{"formula": "GdHgIn6", "sg": "Fm-3m, cubic", "xc": "r2SCAN", "V/N [Å³ per atom]": 25.5}
{"formula": "Rb2CuCoCl6", "sg": "I4/mmm, tetragonal", "xc": "r2SCAN+rVV10", "V/N [Å³ per atom]": 23.2}
{"formula": "cubic Ca3AsN", "xc": "r2SCAN", "V/N [Å³ per atom]": 21.3, "observed": "Ca3AsN (Pnma): volume 21.59 Å³/atom (diffraction)"}
{"formula": "Li3CuO2", "sg": "Ibam", "xc": "r2SCANh", "V/N [Å³ per atom]": 9.1}
{"formula": "RbGaZrF6", "sg": "Cmcm, orthorhombic", "xc": "r2SCAN", "V/N [Å³ per atom]": 17.1}
{"formula": "Li2HfAs2", "sg": "P-3m1", "xc": "r2SCAN", "V/N [Å³ per atom]": 18.3}
{"formula": "UCo3NiB", "sg": "P6/mmm, hexagonal", "xc": "r2SCAN", "V/N [Å³ per atom]": 11.9}
{"formula": "RbSr2Br4Cl", "sg": "I4/mcm, tetragonal", "xc": "r2SCAN+rVV10", "V/N [Å³ per atom]": 31.1}
{"formula": "GdNi2As2", "sg": "I4/mmm, tetragonal", "xc": "r2SCAN", "V/N [Å³ per atom]": 16.1}
{"formula": "CsMnHfAsS2", "sg": "Cmcm, orthorhombic", "xc": "r2SCAN+rVV10", "V/N [Å³ per atom]": 25.4}
{"formula": "cubic antiperovskite potassium auride oxide", "xc": "rev-vdW-DF2", "V/N [Å³ per atom]": 28.5, "observed": "volume 28.78 Å³/atom (diffraction)"}
{"formula": "κ-carbide Co3AlC", "case": "no spin", "xc": "r2SCAN", "V/N [Å³ per atom]": 10.0}